## Ga5B3P8 (space group R3m, #160), with the lattice vectors of Ga5B3As8
DFT-HSE06 results
calculated Eg: 1.42 eV

## silicon-III, uniaxial strain ε = +1.5% along [001]
TPSS results
calculated Eg: 0.00 eV
measured: unstrained Si (Ia-3): band gap = 0.03 eV (far-infrared transmission)

## rock salt sodium fluoride (space group Fm-3m, #225)
HSEsol results
calculated Eg: 8.54 eV
measured: band gap = 11.5 eV (approximate)

## strontium titanium niobium oxide (Sr2TiNbO6) (space group I4/m, #87)
vdW-DF2 results
calculated Eg: 0.00 eV

## copper(I) selenide (Cu2Se) (space group P43212, #96)
DFT-HSE06 results
remark: doubtful: it relaxed to a cell whose proportions differ from the given one's by over 8%
calculated Eg: 1.21 eV
measured: Cu2Se (α, Fm-3m): band gap = 1.25 eV

## SnPb2GeP4 (space group I-4, #82), with the lattice vectors of Cd2SnGeP4
DFT-HSE06 results
calculated Eg: 0.00 eV

## AlB3P2As2 (space group P3m1, #156), biaxial ε∥ = +2%, (0001) plane
GFN1-xTB (tight binding) results
remark: doubtful: so small a gap may close between the k-points
calculated Eg: 0.04 eV

## intermetallic BaAu2Sn2 (space group I4/mmm, #139)
HSE12s results
calculated Eg: 0.00 eV

## gallium aluminum nitride (GaAl3N4) (space group P3m1, #156), at 20 GPa
DFT-r2SCAN results
calculated Eg: 4.53 eV
measured: Al0.75Ga0.25N (alloy, wurtzite, P63mc): band gap = 5.25 eV (film, 300 K, deep-UV photoluminescence)

## CdAc2O4 (space group I4/mmm)
DFT-r2SCAN results
calculated Eg: 1.06 eV

## CuK4CsO2Se (space group P4/mmm, #123), uniaxial strain ε = +1.5% along [001]
DFT-PBEsol results
calculated Eg: 1.11 eV

## intermetallic FeNiZn2 (space group P4/mmm, #123)
DFT-HSE06 results
calculated Eg: 0.00 eV

## copper cadmium titanium sulfide (Cu2CdTiS4) (space group I-42m, #121)
DFT-r2SCAN results
calculated Eg: 0.87 eV

## gold indium telluride (AuInTe2) (space group P1, #1), biaxial ε∥ = +0.8%, (001) plane
DFT-HSE06 results
calculated Eg: 1.58 eV

## Lu2C3N6 (space group R-3c, #167), +1.6% strain along [1-100], no Poisson relaxation
DFT-HSE06 results
calculated Eg: 5.39 eV

## cubic diamond (carbon), shear strain of +1.5% between the [110] and [001] directions
SCC-DFTB (tight binding) results
calculated Eg: 6.70 eV
measured: unstrained C (diamond, Fd-3m): band gap = 5.4 eV (0 K)